{"compound": "BaCaCdS3", "space_group": "Cmcm", "method": "PBEsol", "volume per atom [Å³/atom]": 25}
{"compound": "α-Sn", "space_group": "Fd-3m", "system": "+2.4% biaxial strain in the (001) plane", "method": "TM", "volume per atom [Å³/atom]": 35, "expt.": "unstrained Sn (Fd-3m): volume = 34.19 Å³/atom (diffraction)"}
{"compound": "half-Heusler TiPdGe", "system": "under biaxial strain of +0.75% in the (110) plane", "method": "r2SCAN", "volume per atom [Å³/atom]": 17, "expt.": "unstrained TiPdGe (P-62m): volume = 15.52 Å³/atom (293 K, diffraction)"}
{"compound": "hexagonal TiRhGe", "space_group": "P6_3/mmc, #194", "method": "HSE06", "volume per atom [Å³/atom]": 14}
{"compound": "SrPdP", "space_group": "P63/mmc", "method": "r2SCAN", "volume per atom [Å³/atom]": 22}
{"compound": "rhombohedral Ta2V3Fe", "space_group": "R-3m, #166", "method": "PBEsol", "volume per atom [Å³/atom]": 14}
{"compound": "Hf4ZnP", "space_group": "I422", "method": "r2SCAN", "volume per atom [Å³/atom]": 18}
{"compound": "trigonal Pt7Ni2", "space_group": "P-31m, #162", "system": "under biaxial strain of +0.8% in the (11-20) plane", "method": "r2SCAN", "volume per atom [Å³/atom]": 15}